DFT results

Experiment gives NiFe (P4/mmm) a volume of 11.49 Å³/atom (diffraction).
Q: What does EAM (force field) give for L10 NiFe (space group P4/mmm)?
A: The volume is 10.3 Å³/atom.

Q: What does TPSS give for the (100) face of BiCuOSe (space group P4/nmm) (5.8 Å film)?
A: The work function is 3.89 eV.

Q: What does DFT (PBEsol) give for the (100) face of CoHfNiSi₂ (space group I-4m2) (7.4 Å film)?
A: The mean distance to the nearest neighbour is 2.297 Å, the distance between the film's outermost nuclei is 5.939 Å and the shortest distance between two atoms is 2.181 Å.

Q: What does RPBE give for CSi₆Sn (space group Pm) (remark: doubtful: it includes the strain energy of another functional's geometry)?
A: The formation energy is 0.18 eV/atom.

Task: estimate the DFT (PBEsol) result for the (11-20) face of CoFeNi (space group P3m1) (3.7 Å film).
Answer: mean distance to the nearest neighbour 2.329 Å, distance between the film's outermost nuclei 2.372 Å and shortest distance between two atoms 2.203 Å

Q: What does LAK give for C₃NbTaTi (space group P-3m1)?
A: The density of states within about 0.4 eV of the Fermi level is 0.289 states/eV per atom.

Q: What does r2SCAN meta-GGA give for Al₃As₄Ga (space group Pm-3m) (remark: doubtful)?
A: The energy of mixing from AlAs and GaAs in the Fm-3m structure is 3.705 meV/atom.

Q: What does DFT (PBE) give for the (110) face of Al₂RhRu (space group P4/mmm) (8.4 Å film) (remark: doubtful: it includes the strain energy of another functional's geometry)?
A: The surface energy is 2.15 J/m2.

Q: What does DFT (PBEsol) give for the (11-20) surface of In2Al3P3As2 (space group R3m) (8.1 Å film)?
A: The computed band gap is 1.24 eV.

Q: What does DFT (PBE) give for Cl₃HRb₄ (space group P4/mmm)?
A: The mean electron effective mass is 0.51 m_e.

Task: estimate the PET-MAD-S 1.6 (machine-learned potential) result for the (10-11) face of BaSr₄ (space group R-3m) (10.9 Å film).
Answer: surface energy 0.41 J/m2

Q: What does DFT (PBE) give for the neutral vacancy in hcp ruthenium (36-atom cell)?
A: The density of states within about 0.4 eV of the Fermi level is 0.902 states/eV per atom.

Q: What does HSEsol give for the (11-20) face of Al₃AsNP (space group P3m1) (3.7 Å film)?
A: The electron affinity is 3.64 eV.

Q: What does DFT (PBEsol) give for the (001) surface of NiAu (space group C2/m) (12.9 Å film)?
A: The density of states within about 0.2 eV of the Fermi level is 1.264 states/eV per atom, the spin polarisation near the Fermi level is -65.12 % and the largest spin moment on one atom is 0.575 μB.

Q: What does r2SCAN meta-GGA give for an As substitutional on Sn in AuSn₄ (space group C2/c) (1 in 24) (remark: doubtful: this method may have relaxed the cell to another structure than the given one)?
A: The density of states within about 0.4 eV of the Fermi level is 0.389 states/eV per atom.

Task: estimate the PET-OMAD-S (machine-learned potential) result for the neutral As vacancy (site 1 of 4) in As₄Ga₅InP₂ (space group Pm) (24-atom cell, from the pure elements).
Answer: formation energy 2.57 eV

Q: What does DFT (PBE) give for the (0001) face of MoW₃ (space group R-3m) (5.5 Å film)?
A: The surface energy is 3.45 J/m2.

Task: estimate the Stillinger-Weber (force field) result for Cd₂HgS₂Se (space group Cm) (remark: without LO-TO splitting).
Answer: highest zone-center phonon frequency 365 cm-1

Task: estimate the DFT (PBEsol) result for a neutral Ta vacancy in HfTaNbN3 (space group P21/m) (24-atom cell, from the pure elements).
Answer: formation energy 0.59 eV

Task: estimate the DFT-LDA result for Pd substituting for Au in delta-AuSn (space group P63/mmc) (25% Pd).
Answer: density of states within about 0.4 eV of the Fermi level 0.343 states/eV per atom

Q: What does DFT (PBE) give for a two-dimensional crystal of Te₄TiZr?
A: The work function is 4.82 eV.

In experiments on bulk KCl (Fm-3m), the band gap is 8.4 eV (direct).
Q: What does HSE06 hybrid DFT give for the (001) face of B1 potassium chloride (9.4 Å film)?
A: The computed smallest direct gap is 6.190 eV.

Q: What does PET-OMat-S+D3(BJ) (machine-learned potential) give for the (11-20) surface of Zn4S3Se (space group P3m1) (3.8 Å film)?
A: The surface energy is 0.51 J/m2.

Q: What does DFT (PBEsol) give for the (110) surface of EuB6 (space group Pm-3m) (11.7 Å film)?
A: The net magnetic moment is 0.96 μB/atom.